Computed values

| formula | symmetry | case | method | cell volume per atom [Å3/atom] | measured |
|---|---|---|---|---|---|
| Ti₂WHfO₈ | P4̄m2 | +2% equibiaxial strain in (110) | CHGNet 0.3.0 (machine-learned potential) | 13 | - |
| PdPtCo₂ | Pmmm | spin-unpolarized | DFT (PBE) | 13 | - |
| Hf4SO7 | P1 | +1% uniaxial strain along [010] | DFT-LDA | 12 | - |
| W2SSe3 | Pmn21 | - | GFN1-xTB (tight binding) | 18 | - |
| SnNiRhMn | F4̄3m | - | DFT (PBEsol) | 14 | - |
| HfZrSi2 | Pmc21 | - | PET-OMAD-S (machine-learned potential) | 17 | - |
| SiGe | P63/mmc | - | DFT (PBE) | 18 | - |
| CdKI₃ | Pm3̄m | - | DFT (PBEsol) | 40 | - |
| baddeleyite-type TiO₂ | - | -0.8% equibiaxial strain in (001) | PET-OMat-S (machine-learned potential) | 10 | unstrained TiO2 (P21/c): volume = 8.68 Å³/atom (diffraction) |
| Ag₂Ba₂CS | P6̄m2 | - | DFT (PBEsol) | 23 | - |
| V₂NiO₆ | P1̄ | ε_[001] = +1%, uniaxial | DFT (PBEsol) | 11 | unstrained V2NiO6 (P-1): volume = 10.88 Å³/atom (diffraction) |
| GaAlZr₁₀Si₆ | P3̄1m | - | DFT (r2SCAN) | 19 | - |
| TaVS5 | I4mm | at 1 GPa | DFT (PBEsol) | 30 | - |
| ZnPdTi₂ | P4/mmm | - | DFT (r2SCAN) | 15 | - |
| tetragonal TlS | I4/mcm | - | PET-OMat-S (machine-learned potential) | 28 | volume = 25.76 Å³/atom (diffraction) |
| wurtzite SiC | - | - | non-SCC DFTB (tight binding) | 11 | volume = 10.34 Å³/atom (diffraction) |
| Cr₃Mo₃Ge₂ | R32 | - | DFT (r2SCAN) | 13 | - |
| TiN | - | - | revPBE | 10 | volume = 9.51 Å³/atom (diffraction) |
| TiSiO₄ | P6₃mc | - | DFT (PBEsol) | 21 | - |
| alpha-HfNBr | - | under 8 GPa | optB88-vdW | 19 | HfNBr (Pmmn) at ambient pressure: volume = 21.12 Å³/atom (diffraction) |
| anosovite-type Ta₃N₅ | - | +0.8% equibiaxial strain in (001) | DFT (PBE) | 13 | unstrained Ta3N5 (Cmcm): volume = 12.73 Å³/atom (diffraction) |
| BiNbLi₂O₆ | R3̄ | - | DFT (PBEsol) | 11 | - |
| CuPt-ordered GaInSb₂ | - | - | DFT (PBEsol) | 32 | - |
| GaN | - | - | DFT (PBEsol) | 11 | volume = 11.52 Å³/atom (diffraction) |